Computed values

CuPt-ordered InGaSb2, at 6 GPa
functional: PBE
volume per atom: 29.5 Å^3/atom

TaW6 (space group I4/mmm), +0.75% biaxial strain in the (001) plane
functional: EAM (force field)
volume per atom: 16.2 Å^3/atom

BST 50/50 (space group #160)
functional: MACE-MPA-0 (machine-learned potential)
volume per atom: 12.9 Å^3/atom

WMoSe4 (space group P-6m2), +2% biaxial strain in the (0001) plane
functional: GFN1-xTB (tight binding)
remark: doubtful: it relaxed to a cell whose proportions differ from the given one's by over 8%
volume per atom: 20.0 Å^3/atom

wurtzite copper monoiodide, +1% [0001] uniaxial strain
functional: PBE
volume per atom: 28.2 Å^3/atom
measured: unstrained CuI (P63mc): volume 28.51 Å³/atom (diffraction)

SrPbRu2O6 (space group #51), ordered Pmma structure with 33% unlike-atom pairs
functional: PBE
volume per atom: 12.5 Å^3/atom

NiAs-type PtPb, biaxial ε∥ = -1%, (10-10) plane
functional: PET-MAD-S 1.6 (machine-learned potential)
volume per atom: 22.3 Å^3/atom
measured: unstrained PtPb (P63/mmc): volume 21.49 Å³/atom (diffraction)

SnWO5 (space group #6)
functional: PBEsol
volume per atom: 13.6 Å^3/atom